Simulation summary

At the PET-OMat-S (machine-learned potential) level, ordered Sc0.8In0.2N [C2/m, no. 12] (+2% uniaxial deformation along [100]) shows an average volume per atom of 12 Å³/atom. Measurements on YbAu2In (Fm-3m) find a volume of 20.18 Å³/atom (diffraction). According to DFT-PBEsol, YbAu2In [Fm-3m] has an average volume per atom of 20 Å³/atom. At the PET-OMAD-S (machine-learned potential) level, W2TeO9 [Cmmm, no. 65] (under 2.5 GPa pressure) shows an average volume per atom of 15 Å³/atom. At the PET-MAD-S 1.6 (machine-learned potential) level, WS3 (tungsten trisulphide) [Pm-3m, no. 221] shows an average volume per atom of 25 Å³/atom. Experiment gives unstrained LaNi2 (Fd-3m) a volume of 16.80 Å³/atom (diffraction). At the DFT-PBE level, C15 LaNi2 [Fd-3m] (+1% biaxial strain in the (110) plane) shows an average volume per atom of 17 Å³/atom. According to DFT (LDA), GaBNP [P3m1, no. 156] (under 2 GPa pressure) has an average volume per atom of 12 Å³/atom. At the DFT-r2SCAN level, ZrSc3N4 [Pm-3m, no. 221] shows an average volume per atom of 12 Å³/atom. According to PET-OMat-S (machine-learned potential), ReC2 [P63/mmc, no. 194] has an average volume per atom of 10 Å³/atom. At the DFT-PBE level, ordered In0.5Ga0.5N [P3m1, no. 156] (+3% uniaxial deformation along [11-20]) shows an average volume per atom of 14 Å³/atom. According to EAM (force field), Fe3PtPd2 [P4/mmm] has an average volume per atom of 13 Å³/atom. According to PBE+D3(BJ), Sn2PtTe3S2Se [P3m1, no. 156] has an average volume per atom of 24 Å³/atom. According to PET-OMAD-S (machine-learned potential), ordered Sn0.5Ge0.5N [Ima2, no. 46] has an average volume per atom of 14 Å³/atom. According to DFT-PBEsol, AuAl [Cmmm, no. 65] has an average volume per atom of 16 Å³/atom. Measurements on VO (Fm-3m) find a volume of 8.74 Å³/atom (diffraction). According to DFT-r2SCAN, rock-salt vanadium(II) oxide [Fm-3m, no. 225] has an average volume per atom of 9 Å³/atom. According to DFT-PBEsol, In2GaAlP4 [R3m] has an average volume per atom of 23 Å³/atom. Measurements on unstrained CuI (P63mc) find a volume of 28.51 Å³/atom (diffraction). At the GFN1-xTB (tight binding) level, wurtzite CuI [P63mc] (+3% uniaxial strain along [0001]) shows an average volume per atom of 30 Å³/atom. According to DFT-PBEsol, Sb2Ti2O7 [Fd-3m, no. 227] has an average volume per atom of 12 Å³/atom. According to rev-vdW-DF2, MoPI [P-6m2, no. 187] has an average volume per atom of 24 Å³/atom. According to DFT (LDA), GeSc2Te4 [I-4m2, no. 119] has an average volume per atom of 27 Å³/atom. In the lab, unstrained Mo2N (I41/amd) shows a volume of 11.76 Å³/atom (diffraction). At the CHGNet 0.3.0 (machine-learned potential) level, Mo2N [I41/amd] (-2.4% biaxial strain in the (001) plane) shows an average volume per atom of 12 Å³/atom. Experimentally, SbNbO4 (Pna21) has a volume of 13.47 Å³/atom (diffraction). According to MACE-MPA-0 (machine-learned potential), SbNbO4 [Cmmm] has an average volume per atom of 14 Å³/atom. According to MACE-MPA-0 (machine-learned potential), CeNi4Pb [Cmmm, no. 65] has an average volume per atom of 16 Å³/atom. In experiments on Ni3Mn (Pm-3m), the volume is 11.60 Å³/atom (diffraction). According to DFT-r2SCAN, L12 Ni3Mn has an average volume per atom of 11 Å³/atom. At the rev-vdW-DF2 level, AlB5As6 [Pm, no. 6] shows an average volume per atom of 15 Å³/atom.